{"formula": "BaTe4O9", "sg": "C2/c", "case": "on the r2SCAN+D4 structure", "xc": "r²SCAN", "ε_inf": 4.15}
{"formula": "rock salt BaS", "xc": "r2SCAN+rVV10", "ε_inf": 4.41, "experimental value": "electronic permittivity = 4.64 (rock-salt)"}
{"formula": "K2 Mo2 O7", "sg": "P-1, triclinic", "xc": "LDA", "ε_inf": 3.65}
{"formula": "rock-salt BaSe", "sg": "Fm-3m", "xc": "HSE06+D3", "ε_inf": 4.79, "experimental value": "electronic permittivity = 4.97 (rock-salt)"}
{"formula": "orthorhombic Bi2S3", "xc": "r2SCAN0", "ε_inf": 9.25, "experimental value": "electronic permittivity = 10.9 (orthorhombic)"}
{"formula": "Ba3NiSb2O9", "sg": "P63mc", "xc": "PBE+U", "ε_inf": 4.84}
{"formula": "Ba3MgSb2O9", "sg": "P63/mmc", "case": "on the r2SCAN+rVV10 structure", "xc": "r²SCAN", "ε_inf": 3.70}
{"formula": "Bi1 Mg2 O6 V1", "sg": "Pnma, orthorhombic", "xc": "PBE+D3", "ε_inf": 4.06}
{"formula": "Cl2 Cu1 O2 Sr2", "sg": "I4/mmm, tetragonal", "case": "single point on the r2SCAN geometry", "xc": "HSE06", "remark": "on the structure from r²SCAN", "ε_inf": 3.74, "experimental value": "electronic permittivity = 3.8 (quoted experimental value)"}
{"formula": "Ba2 Ge2 O8 Ti1", "sg": "Cmm2, orthorhombic", "xc": "HSE06+D3", "ε_inf": 3.14}
{"formula": "scheelite-type BaWO4", "xc": "PBE+D3", "ε_inf": 3.44}
{"formula": "pyromorphite (Pb5(PO4)3Cl)", "case": "r2SCAN-D4 optimized structure", "xc": "r²SCAN", "ε_inf": 4.12}
{"formula": "Ba1 Nd2 O10 Ti3", "sg": "P2_1/m, monoclinic", "xc": "RPBE", "ε_inf": 5.28}
{"formula": "zinc blende BP", "sg": "F-43m, cubic", "xc": "r2SCANh", "ε_inf": 8.42, "experimental value": "electronic permittivity = 8.2 (zinc-blende)"}
{"formula": "BaGd2CuO5", "sg": "Pnma", "xc": "revPBE", "ε_inf": 6.46}
{"formula": "CaTa2O6", "sg": "Pnma", "xc": "r²SCAN", "ε_inf": 4.56}